{"formula": "Mg(IO3)2", "sg": "P21", "xc": "r2SCAN meta-GGA", "mean atomic volume [Å³ per atom]": 14.9}
{"formula": "half-Heusler MgAgAs", "xc": "r2SCAN meta-GGA", "mean atomic volume [Å³ per atom]": 20.7, "measured": "volume 20.25 Å³/atom (diffraction)"}